formula, symmetry, case, method, remark, result, observed
MgAu5P, P4/mmm, -, SevenNet-l3i5 (machine-learned potential), -, formation energy -0.16 eV/atom, -
K4Li2AlGaP4, I222, -, r²SCAN, -, volume 23.0 Å³/atom, -
CH7N7O4, "Pc, No. 7", "(001)-plane biaxial strain: +3.6%, cell clamped out of plane", LDA, doubtful, mean electron effective mass 6.96 m_e, -
barium titanium selenide, "Pm-3m, No. 221", -, HSE06, -, theoretical band gap 0.00 eV, BaTiSe3 (P31c): band gap = 0.2 eV (lowest absorption edge in polarised infrared transmission)
Ta2Pt9Ni, P4/mmm, -, HSE06, -, theoretical band gap 0.00 eV, -
HfIr6Ge6, "P6/mmm, No. 191", -, r²SCAN, -, density 14.34 g/cm³; mean distance to the nearest neighbour 2.532 Å; lattice constant a 5.494 Å; lattice constant c 7.828 Å; mean distance from the Ir site to its 10 nearest neighbours 2.673 Å, -
antiperovskite Ba3SnO, -, -, r²SCAN+SOC, -, volume 32.7 Å³/atom, volume = 32.34 Å³/atom (diffraction)
MgAg2SiTeSe3, "Cm, No. 8", -, PBEsol, -, theoretical band gap 0.57 eV, -
Ta4Rh, "I4/m, No. 87", -, TM, -, density of states within about 0.2 eV of the Fermi level 0.692 states/eV per atom, -
Mn3SeO8, "P2, No. 3", -, r²SCAN, not the ground state, density 5.293 g/cm³; mean distance to the nearest neighbour 1.874 Å; lattice constant a 4.436 Å; lattice constant b 5.356 Å; lattice constant c 4.911 Å; β of the conventional cell 91.36 °, -
ordered CsPbI0.75Cl2.25, "Pm, No. 6", under biaxial strain of +1% in the (100) plane, r²SCAN, -, theoretical smallest direct gap 3.071 eV, -
PtNiCuAl, Pmmm, -, optPBE-vdW, -, lowest optical phonon at the zone centre (negative if imaginary) 115.2 cm⁻¹, -
PtCuAl6, "P4/mmm, No. 123", -, EAM (force field), without LO-TO splitting, highest zone-center phonon frequency 309 cm-1, -
MAX-phase Mo2GaC, -, -, LDA, -, density of states within about 0.2 eV of the Fermi level 0.574 states/eV per atom, -
MnFe5Pd2, "Pmmm, No. 47", -, PBEsol+DMFT, -, largest lasting moment of a d shell in the paramagnet 3.746 μB; largest instantaneous moment of a d shell 3.865 μB, -
Zr2MoAu, "P4/mmm, No. 123", -, M06-SX, -, density of states within about 0.2 eV of the Fermi level 0.445 states/eV per atom; mean Fermi velocity 6.672 10⁵ m/s, -